Mn3Cr2Ge3O12 garnet: theory against experiment

Net moment: calculated: r²SCAN+U 1.05 μB/atom | experiment: 0.51 μB (saturation moment per atom, garnet, extrapolated to 0 K; not saturated at 60 kOe)
Curie temperature: calculated: r²SCAN+U 16 K | experiment: 3.68 K (garnet)
Volume: calculated: r²SCAN+U 10.93 Å³/atom | experiment: 10.80 Å³/atom (293 K, diffraction)
Density: calculated: r²SCAN+U 5.16 g/cm³ | experiment: 5.197 g/cm³ (garnet, X-ray density)